Computed values

We ran EAM (force field) on Ti3Mo2Co in P4/mmm (remark: without LO-TO splitting) and found that its maximum zone-center phonon frequency (no LO-TO splitting) is 260 cm⁻¹. We ran DFT-r2SCAN on MgScRhPt in F-43m and found that its cell parameter a is 6.350 Å, its density is 9.527 g/cm3, its mean nearest-neighbor separation is 2.750 Å and its min. internuclear distance is 2.750 Å. We ran DFT-r2SCAN on neutral Cu on the Pt site (CuPt) (site 1 of 4) in Pt9CuZn2 in P4/mmm (48-atom host supercell) and found that its mean outward relaxation of the nearest neighbours around the defect is -0.029 Å and its maximum host-atom displacement is 0.040 Å. When La4Se3S5 in P1 is calculated with DFT-HSE06, the calculated band gap is 0.93 eV. We ran DFT-r2SCAN on a neutral Rb self-interstitial (Rb_i) in Rb2PdH6 in Fm-3m (36-atom host supercell) and found that its maximum host-atom displacement is 0.129 Å. When an In-on-Sn substitution (InSn) (next to 3 Se and 3 Te) in Pb4Sn2SeTe5 in P3m1 (1 in every 6 substituted) is calculated with r2SCAN+rVV10 (remark: doubtful: the moment doesn't fit the electron count, so bands are partly filled on this k-mesh), the calculated width of the largest electronic gap close to EF is 0.268 eV and the calculated ε(lowest unoccupied) − ε(highest occupied) is 0.000 eV. We ran vdW-DF on a sheet of SrInBF6 in P1 (2 layers) (remark: doubtful) and found that its electron affinity (EA) is 5.26 eV. We ran DFT-r2SCAN on post-perovskite calcium stannate and found that its cell volume per atom is 12.2 Å^3/atom. As measured, CaSnO3 (Pm-3m) has a volume of 10.97 Å³/atom (diffraction). When a CuSnBiTe3(100) slab in P21/m (film thickness 9.0 Å) is calculated with vdW-DF2, the N(E) within ~0.2 eV of EF is 0.243 states/eV per atom. We ran DFT (LDA) on a Cd-on-Na substitution (CdNa) (7-fold site) in Na2PdS2 in Cmc21 (1 in every 12 substituted) (remark: doubtful: it includes the strain energy of another functional's geometry) and found that its substitutional energy is 1.64 eV. When thallium astatide in Fm-3m is calculated with r2SCAN+rVV10+SOC, the cell volume per atom is 43.4 Å^3/atom. When a neutral Y monovacancy (VY) (7-fold site) in Y4Ir4Ga in C2/m (27-atom host supercell) is calculated with DFT-r2SCAN, the mean outward relaxation of the nearest neighbours around the defect is 0.104 Å and the maximum host-atom displacement is 0.305 Å. We ran PET-OMAD-S (machine-learned potential) on SrLa2Al2Ge4 in Cm and found that its speed of sound (shear waves, polycrystal) is 2.188 km s⁻¹ and its elastic Debye temperature θD is 256.8 K. When a Na4InBr5(110) slab in I4/m (film thickness 13.5 Å) is calculated with DFT-HSE06, the surface energy σ is 0.20 J/m^2. We ran DFT-PBEsol on VIrCoGa in F-43m and found that its N(E) within ~0.4 eV of EF is 0.624 states/eV per atom, its spin polarization near the Fermi level is 70.39 % and its max. atomic spin moment ms is 1.329 Bohr magnetons. When YbPd2Si2 in I4/mmm is calculated with MS-B86bl, the N(E) within ~0.4 eV of EF is 0.509 states/eV per atom. When a Pt-on-Pd substitution (PtPd) in ScPd2Zn3 in P6/mmm (8.33% Pt doping) is calculated with DFT-r2SCAN, the N(E) within ~0.4 eV of EF is 0.511 states/eV per atom. When a Nb-on-Ti substitution (NbTi) in Ti4Co7Ge6 in Im-3m (1 in every 8 substituted) is calculated with DFT-r2SCAN, the substitutional energy is 0.92 eV. When S substituting for O (next to 4 Ca) in Ca2Ru2O7 in I41/amd (1 in 28) is calculated with DFT-HSE06, the N(E) within ~0.4 eV of EF is 0.333 states/eV per atom. We ran DFT-HSE06 on a Ga-on-Zn substitution (GaZn) (site 1 of 2) in MgZnO2 in Pmma (1 in every 8 substituted) and found that its calculated width of the largest electronic gap close to EF is 3.761 eV and its calculated ε(lowest unoccupied) − ε(highest occupied) is 0.000 eV. In the lab, Mg0.5Zn0.5O (alloy) shows a band gap of 4.5 eV (film, metastable solid solution). We ran DFT-r2SCAN on a Cl-on-S substitution (ClS) in MgCdSTe in I212121 (1 in every 8 substituted) and found that its substitutional energy is 0.80 eV. We ran MS0 on a Ca2MgAsSb(100) slab in Cmc21 (film thickness 6.6 Å) and found that its E_vac − E_VBM is 3.88 eV. When BaSn2O3 in Imma is calculated with WC, the hole effective mass (harmonic mean over directions) is 0.330 m₀. We ran DFT-PBEsol on Ba4Cu3AuAs4 in Imm2 and found that its N(E) within ~0.4 eV of EF is 0.207 states/eV per atom and its excess enthalpy over a mechanical mixture of P63/mmc BaCuAs and P63/mmc BaAuAs is 4.739 meV per atom. We ran DD-PBE0 on rhombohedral BiAlO3 and found that its calculated width of the largest electronic gap close to EF is 4.296 eV and its calculated ε(lowest unoccupied) − ε(highest occupied) is 4.296 eV. We ran DFT-PBEsol on a neutral Co-on-V antisite in VCo6Ge in P4/mmm (32-atom cell, from the pure elements) (remark: doubtful) and found that its E_f is 1.03 eV. We ran HISS on a WIrRh(010) slab in P21/m (film thickness 8.7 Å) and found that its calculated band gap is 0.00 eV. When an As-on-O substitution (AsO) (next to 2 Ge and 1 Sn) in SnGeO4 in Cmmm (1 in every 16 substituted) is calculated with DFT-PBEsol, the total spin magnetic moment of the cell is 0.969 Bohr magnetons and the max. atomic spin moment ms is 0.410 Bohr magnetons. We ran r2SCAN+SOC on the (100) surface of MgRu2Ge2 in I4/mmm (8.4 Å film) and found that its N(E) within ~0.2 eV of EF is 0.478 states/eV per atom. We ran DFT-r2SCAN on a Sb-on-Mn substitution (SbMn) in B2 MnPd in Pm-3m (1 in every 16 substituted) and found that its N(E) within ~0.4 eV of EF is 0.473 states/eV per atom, its spin polarization near the Fermi level is -2.89 %, its total spin magnetic moment of the cell is 3.793 Bohr magnetons and its max. atomic spin moment ms is 4.140 Bohr magnetons. When the (110) surface of La2YNi in P4mm (9.8 Å film) is calculated with r2SCAN+rVV10, the electron work function is 2.89 eV. When a Cu-on-Cr substitution (CuCr) in CrPt6In in P4/mmm (1 in every 4 substituted) is calculated with DFT-HSE06, the N(E) within ~0.4 eV of EF is 0.585 states/eV per atom, the spin polarization near the Fermi level is 7.91 % and the max. atomic spin moment ms is 3.382 Bohr magnetons.